Computed values

β-W; DFT-PBEsol; density of states within about 0.4 eV of the Fermi energy 0.441 states/eV per atom
CsSrCO₃F (space group P6̄m2), +0.75% biaxial strain in the (11-20) plane; hybrid DFT (HSE06); theoretical Eg^dir 6.027 eV
Li2CdSnTeSe3 (space group Cm); MACE-MPA-0 (machine-learned potential); transverse wave speed cT in a polycrystalline solid 1.687 km s⁻¹; θD from elastic constants 183.4 K
TaVMn₄Ga₂ (space group I4/mmm); PET-OMat-S (machine-learned potential); volume 13.2 A^3/atom
BaAuSi₃ (space group I4mm); MACE-MPA-0 (machine-learned potential); lowest zone-center optical phonon frequency (negative if imaginary) 92.26 cm⁻¹
Hg₂Mg₂S₃Se (space group Pmm2); TM; harmonic average of the effective mass of holes over crystal directions 0.373 m0
Heusler MnCo₂Ge, at 2.5 GPa; MS2; density of states within about 0.2 eV of the Fermi energy 0.337 states/eV per atom; avg. Fermi velocity vF 4.769 10⁵ m/s; spin polarization near EF 99.71 %; largest atomic spin magnetic moment 3.086 μB; vs measured: MnCo2Ge (Fm-3m) at ambient pressure: ordered moment 3.61 μB (for Mn, spin moment, neutron scattering)
Y₂Zn₂Al₄SiGe (space group Amm2); PET-OMat-S (machine-learned potential); formation energy per atom -0.36 eV atom⁻¹
Zr₂MgIn (space group Pmmm), on the lattice of Zr2ZnIn; DFT (r2SCAN); EPC constant λ 0.377; electronic mean free path ℓ at room temperature 6.709 nm
Al₇As₄Sb₃ (space group R3m), on the lattice of Al7P4Sb3; DFT (r2SCAN) (remark: without LO-TO splitting); maximum zone-center phonon frequency (no LO-TO splitting) 404 cm⁻¹
Ta₂NbRu (space group P4/mmm), -2.25% biaxial strain in the (100) plane; hybrid DFT (HSE06); theoretical band gap 0.00 eV
ordered Ta₀.₅Nb₀.₅Mo₄ (space group Cmmm), -1% biaxial strain in the (001) plane; DFT (r2SCAN); lowest zone-center optical phonon frequency (negative if imaginary) 110.2 cm⁻¹
1T-HfS2 (space group P-3m1), at 8 GPa; r²SCAN+D3(BJ) (remark: without LO-TO splitting); maximum zone-center phonon frequency (no LO-TO splitting) 376 cm⁻¹; vs measured: HfS2 (P-3m1) at ambient pressure: highest zone-centre phonon 338 cm⁻¹ (Raman at room temperature)
Ag₂ZnTiS₄ (space group I4̄); DFT (r2SCAN); theoretical density 4.353 g/cc; mean nearest-neighbor separation 2.354 Å; unit-cell parameter a 5.712 Å; lattice constant c 10.69 Å; average nearest-neighbor distance at the 4-coordinate Ti site 2.281 Å
AgSbF₆ (space group R3̄); SevenNet-l3i5 (machine-learned potential); G_VRH 3.97 GPa; Hill-averaged Young's modulus 9.43 GPa; c11 8.36 GPa; c12 -0.21 GPa; c13 6.16 GPa; c33 17.64 GPa
Sr2PdCu (space group R3m); DFT (r2SCAN); c13 9.42 GPa; c33 31.93 GPa; c44 5.29 GPa; ν (Hill average) 0.319; aggregate compressional wave velocity VP 2.996 km s⁻¹; transverse wave speed cT in a polycrystalline solid 1.546 km s⁻¹
Sc2ZnIn (space group P4/mmm); DFT (r2SCAN); formation energy per atom -0.50 eV atom⁻¹
Li₂ZnGeS₄ (space group I4̄2m); DFT (r2SCAN); theoretical density 2.953 g/cc; mean nearest-neighbor separation 2.286 Å; unit-cell parameter a 5.273 Å; lattice constant c 11.33 Å; average nearest-neighbor distance at the 4-coordinate Li site 2.393 Å; vs measured: Li2ZnGeS4 (α, orthorhombic): density 2.922 g/cm³ (X-ray density)
Y₂CrN (space group R3̄m), +3% biaxial strain in the (0001) plane; MS-B86bl; net spin moment 0.82 μB per atom
In₃Al₄P₄As₃ (space group R3m); PET-OMat-S (machine-learned potential); formation energy per atom -0.39 eV atom⁻¹
CsK3Ag2As2 (space group Pm); DFT-PBEsol; formation energy per atom -0.36 eV atom⁻¹
Au₃Li (space group P4/mmm); vdW-DF-cx; volume 16.1 A^3/atom; vs measured: Au3Li (Pm-3m): volume 15.68 Å³/atom (diffraction)
Li2AcAlSe3S (space group Cm); PET-OMat-S+D3(BJ) (machine-learned potential); formation energy per atom -1.47 eV atom⁻¹
HfSi₃C₄ (space group Amm2), on the lattice of TiSi3C4; GFN1-xTB (tight binding) (remark: without LO-TO splitting); maximum zone-center phonon frequency (no LO-TO splitting) 880 cm⁻¹